Benchmark for Ho6FeSb2 (P-62m)

Volume. Calculations give 26.12 Å³/atom with r2SCAN+rVV10 and 26.55 Å³/atom with r²SCAN. Measurements give 26.04 Å³/atom (diffraction).

Density. Calculations give 9.1 g/cm³ with r2SCAN+rVV10 and 8.96 g/cm³ with r²SCAN. In the lab it is 8.928 g/cm³ (Fe2P type, powder, directly measured, not X-ray density) and 9.019 g/cm³ (Fe2P type, X-ray density, powder XRD Rietveld).